Computed values

RbCaSbI6 (P312), biaxially strained by +0.75% in the (0001) plane by r2SCAN+D4 -> computed direct band gap 2.756 eV
GaAlNAs (Pmn21) by DFT (PBEsol) -> volume per atom 15.5 Å^3/atom
ZrPdGeSi (Pmn21) by DFT (r2SCAN) -> Debye temperature (elastic) 282.0 K
Ge13C (I-4m2), +1% biaxial strain in the (001) plane by DFT (PBEsol) -> lowest optical phonon frequency at Γ (imaginary shown as negative) 47.96 cm-1
V2Ag5Au3 (Amm2) by DFT (r2SCAN) (remark: doubtful: two programs disagree under PBEsol) -> maximum local spin moment 2.321 μB, VAu4–VAg4 mixing energy (I4/mmm endmembers as reference) -75.00 meV/atom
TiFeIrIn (F-43m) by DFT (r2SCAN) -> volume per atom 14.7 Å^3/atom
Sc2S2Te (Immm), biaxially strained by +1.5% in the (100) plane by DFT (PBEsol) -> ΔE vs. the undeformed cell 3.606 meV/atom, ⟨σ∥⟩ (tension positive) 1.797 GPa
PbSi2CGe2 (P3m1), +1% biaxial strain in the (11-20) plane by mBEEF -> volume per atom 20.5 Å^3/atom
TaTi2Co9 (P-3m1) by PBEsol+SOC -> density of states N(E) averaged over approximately EF ± 0.4 eV 1.360 states/eV per atom
L12 HfPt3 (Pm-3m) by PET-OMat-S (machine-learned potential) -> volume per atom 16.4 Å^3/atom; vs observed: HfPt3 (P63/mmc): volume 15.83 Å³/atom (diffraction)
ZrGa2Al (P4/mmm) by PET-MAD-S 1.6 (machine-learned potential) -> elastic stiffness coefficient c44 51.32 GPa, isotropic Poisson ratio (VRH) 0.291, longitudinal sound velocity vl (polycrystalline) 4.524 km/s, aggregate shear-wave velocity VS 2.456 km/s, Debye temperature (elastic) 316.6 K
RhCuTe4 (P2/m), at 2 GPa by optB88-vdW -> density of states N(E) averaged over approximately EF ± 0.2 eV 0.394 states/eV per atom